Computed values

According to r2SCAN, UAl3 in Pm-3m has a formation energy of -0.28 eV per atom. When it is measured, the formation enthalpy is -114.3 kJ/mol.

According to optB86b-vdW, Lu5Ge3 in P63/mcm has a formation energy of -0.81 eV per atom. In experiments on it, the formation enthalpy is -744.8 kJ/mol (298.15 K).

At the PBE+D3 level, gamma-TiAl in P4/mmm shows a formation energy of -0.41 eV per atom. As measured, it has a formation enthalpy of -72.7 kJ/mol.

According to B3LYP, RbSn2Br5 in I4/mcm has a formation energy of -1.15 eV per atom.

At the r2SCAN0 level, forsterite (Mg2SiO4) shows a formation energy of -3.13 eV per atom. Measurements on it find a formation enthalpy of -520.4 kcal/mol, or -3.224 eV/atom (forsterite, 298 K).

According to r2SCAN-L, B2 TiRu in Pm-3m has a formation energy of -0.78 eV per atom. In the lab, TiRu (Pm-3m) shows a formation enthalpy of -154 kJ/mol (by calorimetry).

According to MS2, B1 MgS has a formation energy of -1.60 eV per atom. In the lab, it shows a formation enthalpy of -346 kJ/mol (298.15 K).

At the B3LYP level, Cs2SnP2Se6 in P21/c (remark: it relaxed far from the starting structure) shows a formation energy of -0.69 eV per atom.

At the revPBE+D3 level, alpha-NaSbS2 shows a formation energy of -0.79 eV per atom.

At the rVV10 level, LiNO3 in R-3c shows a formation energy of -1.08 eV per atom. As measured, it has a formation enthalpy of -482 kJ/mol (298 K).

According to MS2, Ba3Sr2Ti5O15 in C2/m has a formation energy of -3.26 eV per atom.

According to AM05, NbIr in P4/mmm has a formation energy of -0.52 eV per atom.